Simulation summary

Task: estimate the r2SCAN+U+rVV10 result for SnPdNi2O5 (space group P1) (remark: the magnetic order is undecided).
Answer: maximum on-site magnetic moment 1.66 Bohr magnetons, spontaneous magnetization 0.22 T and magnetic energy difference ΔE = E_other − E_FM (lowest-energy other order) -27 meV per magnetic atom

Task: estimate the r2SCAN meta-GGA result for InZnTh2 (space group Fm-3m).
Answer: D_calc 9.85 g/cm3, formation energy with respect to competing phases 138 meV per atom, cohesive energy per atom 4.12 eV atom⁻¹ and N(E_F) 1.03 per eV per atom

Task: estimate the r2SCAN+U result for Cu3PdO4 (space group Fmmm).
Answer: formation energy with respect to competing phases 8 meV per atom

Task: estimate the r2SCAN meta-GGA result for zircon-type ScPO4 (space group I41/amd).
Answer: ion-clamped dielectric constant (r²SCAN) 3.55

Q: What does r2SCAN meta-GGA give for dhcp La?
A: The G is 12 GPa and the elastic modulus is 31 GPa.
Measurements on La (P63/mmc) find a shear modulus of 15 GPa (298 K) and a Young's modulus of 37.9 GPa.

Task: estimate the r2SCAN meta-GGA result for a tetragonal FeS(001) slab.
Answer: ionization potential (IP) 5.2 eV

Q: What does r2SCAN meta-GGA give for CoCs2N (space group I4/mcm)?
A: The D_calc is 3.89 g/cm3, the formation energy with respect to competing phases is 123 meV per atom, the cohesive energy per atom is 2.68 eV atom⁻¹ and the N(E_F) is 0.29 per eV per atom.

Task: estimate the r2SCAN+DMFT at 600 K with a fixed double counting, paramagnetic result for Hf2Zr2Mn6InGa (space group R-3m).
Answer: paramagnetic DMFT band gap 0.0 eV, DMFT instantaneous local magnetic moment 2.56 Bohr magnetons and DMFT persistent local moment 1.54 Bohr magnetons

Q: What does r2SCAN meta-GGA give for a CoMg2O4(001) slab (space group P4122)?
A: The surface energy is 1.2 J m-2.

Q: What does r2SCAN meta-GGA give for Na2OsF7 (space group Fd-3m)?
A: The volume per atom is 13 Å³ per atom.

Task: estimate the r2SCAN meta-GGA result for alpha-quartz GeO2.
Answer: calculated VBM–CBM gap 4.2 eV
In experiments on GeO2 (P3221), the band gap is 6.6 eV (hexagonal, quartz type).

Q: What does r2SCAN meta-GGA give for LuFe10Si2 (space group Immm)?
A: The bulk modulus is 143 GPa.

Task: estimate the r2SCAN meta-GGA result for a MnCo2Si(010) slab (space group Imm2).
Answer: surface energy 1.9 J m-2

Q: What does r2SCAN meta-GGA give for CrNi3 (space group I4/mmm)?
A: The D_calc is 8.67 g/cm3, the formation energy with respect to competing phases is 20 meV per atom, the cohesive energy per atom is 4.34 eV atom⁻¹ and the N(E_F) is 1.00 per eV per atom.

Q: What does r2SCAN meta-GGA give for RuNpMgO6 (space group Pmmm)?
A: The maximum on-site magnetic moment is 1.07 Bohr magnetons, the spontaneous magnetization is 0.00 T and the magnetic energy difference ΔE = E_other − E_FM (lowest-energy other order) is -114 meV per magnetic atom.

Q: What does PBEsol+DMFT at 600 K, paramagnetic give for CdCl2-type NiCl2 (space group R-3m) (double counting: following, kelvin: 600)?
A: The PM-phase electronic gap within DMFT is 4.7 eV, the largest long-lived local moment along one axis in paramagnetic DMFT is 1.90 Bohr magnetons and the maximum root-mean-square z component of the instantaneous local moment in DMFT is 1.90 Bohr magnetons.
Measurements on NiCl2 (R-3m) find a band gap of 4.7 eV (single crystal, 100 K, photoconductivity).